Compound  Space group  Case  lab value  Theory  Computed energy band gap [eV]
BaScAgS2Te  Cmcm  -  -  GGA-PBEsol  0.2
Hf2TaMo3  P4mm, no. 99  -  -  HSEsol  0.0
MgTe  R-3m  -2% uniaxial strain along [11-20]  unstrained MgTe (F-43m): band gap = 3.6 eV  DSH  3.4
ordered HgSn0.25Ge0.75S  P3m1, no. 156  -  -  HSE12s  0.0